Q: What does HSE06+D3(BJ) give for Zr3TiS8 (space group R-3m, No. 166) (4 GPa)?
A: The calculated smallest direct gap is 0.732 eV.

Task: estimate the HSE result for ZnTiF6 (zinc fluorotitanate) (space group Fm-3m, No. 225).
Answer: calculated smallest direct gap 6.866 eV, shear modulus (Hill average) 35.21 GPa, Young's modulus (Hill average) 93.51 GPa, elastic constant C11 187.3 GPa, elastic constant C12 42.37 GPa and elastic constant C44 20.72 GPa

Q: What does HSEsol give for NaBi2TaO6 (space group R3, No. 146) (ε_biax = +3% in the (10-10) plane)?
A: The calculated smallest direct gap is 4.213 eV.

Q: What does GW (G0W0 from r2SCAN) give for HfSSe (space group P3m1, No. 156)?
A: The calculated smallest direct gap is 2.086 eV.

Task: estimate the GGA-PBEsol result for In4S2Te3Se (space group P1, No. 1) (ε_biax = +2% in the (010) plane).
Answer: calculated smallest direct gap 0.855 eV

Q: What does rVV10+SOC give for Zr3S2Se4 (space group P-3m1) (+2% biaxial strain in the (0001) plane)?
A: The calculated smallest direct gap is 0.553 eV.

Q: What does DFT-LDA give for VRuBi (space group F-43m)?
A: The calculated smallest direct gap is 0.844 eV.

In experiments on unstrained GaSe (P63/mmc), the smallest direct gap is 1.97 eV (powder, diffuse reflectance).
Task: estimate the MN15-L result for beta-gallium monoselenide (ε_biax = +1% in the (10-10) plane).
Answer: calculated smallest direct gap 1.998 eV

Task: estimate the r2SCAN+D4 result for Rb2TeSOF4 (space group Cm).
Answer: calculated smallest direct gap 2.614 eV

Q: What does r2SCANh give for Cu3TaSe2Te2 (space group Cmm2, No. 35)?
A: The calculated smallest direct gap is 2.422 eV.

Q: What does PBEsol+D3(BJ) give for BeZn2STe2 (space group P63mc) (-3% biaxial strain in the (11-20) plane)?
A: The calculated smallest direct gap is 0.381 eV.

Q: What does B1WC give for In2GaAlSb4 (space group Cm, No. 8)?
A: The calculated smallest direct gap is 0.601 eV.

Task: estimate the GGA-PBEsol result for BiTlF6 (space group R-3, No. 148) (ε_biax = +2.4% in the (10-10) plane).
Answer: calculated smallest direct gap 2.853 eV

Q: What does HSE give for Au2MgSiO4 (space group C2/m, No. 12)?
A: The calculated smallest direct gap is 1.615 eV.

Experimentally, Al3GaO6 (alloy, R-3c) has a band gap of 7.88 eV (film, XPS energy-loss onset).
Q: What does GGA-PBEsol give for Al3GaO6 (space group Pc, No. 7) (ε_[010] = +2%, uniaxial)?
A: The calculated smallest direct gap is 4.351 eV.

Task: estimate the GLLB-SC result for defect chalcopyrite zinc gallium sulfide.
Answer: calculated smallest direct gap 3.992 eV

Task: estimate the DD-r2SCANH result for Cs2Ca2AsSb (space group P4mm, No. 99).
Answer: calculated smallest direct gap 2.740 eV

Q: What does HSE give for BaHBrCl (space group Pm) (-1% biaxial strain in the (001) plane)?
A: The calculated smallest direct gap is 6.405 eV.

Experiment gives Mg0.25Zn0.75O (alloy, wurtzite, P63mc) a band gap of 3.8 eV (film, 300 K, optical absorption).
Task: estimate the HSE result for MgZn3O4 (space group P3m1) (+0.75% uniaxial strain along [0001]).
Answer: calculated smallest direct gap 2.901 eV

In the lab, unstrained Cu2GeS3 (Cc) shows a band gap of 1.65 eV (powder, 295 K, quantum-efficiency edge).
Q: What does TASK give for monoclinic copper germanium sulphide (ε_biax = -0.75% in the (001) plane)?
A: The calculated smallest direct gap is 0.760 eV.

Q: What does HSE06+D3 give for LuHAt2 (space group P63/mmc, No. 194) (1 GPa)?
A: The calculated smallest direct gap is 3.521 eV.

Q: What does r2SCAN+D4 give for Mg3HgS4 (space group P-43m, No. 215) (3 GPa)?
A: The calculated smallest direct gap is 2.568 eV.

Q: What does HSE give for KHg2InSe4 (space group I222, No. 23)?
A: The calculated smallest direct gap is 2.388 eV.

Task: estimate the HISS result for SnB2TiSe6 (space group R-3, No. 148).
Answer: calculated smallest direct gap 1.328 eV and hole mass (harmonic mean over directions) 0.395 m_e

Q: What does vdW-DF-cx give for Li2Be2PAs (space group P-6m2, No. 187)?
A: The calculated smallest direct gap is 1.779 eV.

Q: What does DFT-LDA give for Sr3Ca3SnS8 (space group R-3m, No. 166)?
A: The calculated smallest direct gap is 0.988 eV.

Task: estimate the r²SCAN result for Ga2AlP2Sb (space group P3m1, No. 156) (6 GPa).
Answer: calculated smallest direct gap 0.329 eV

Task: estimate the HSE result for GaNbO4 (space group F-43m) (+1.5% uniaxial strain along [110]).
Answer: calculated smallest direct gap 6.549 eV

Experiment gives HfSe2 (P-3m1) a smallest direct gap of 2.02 eV (1T, reflectivity).
Task: estimate the TPSSh result for 1T-HfSe2 (space group P-3m1).
Answer: calculated smallest direct gap 2.074 eV

Q: What does evGW@r2SCAN give for AgHg2ScSe3S (space group Cm)?
A: The calculated smallest direct gap is 1.766 eV.

Q: What does mBEEF give for TiSi4C5 (space group I-4m2, No. 119)?
A: The calculated smallest direct gap is 1.421 eV.

Task: estimate the r2SCAN0 result for NaInSe2 (space group R3m, No. 160).
Answer: calculated smallest direct gap 2.931 eV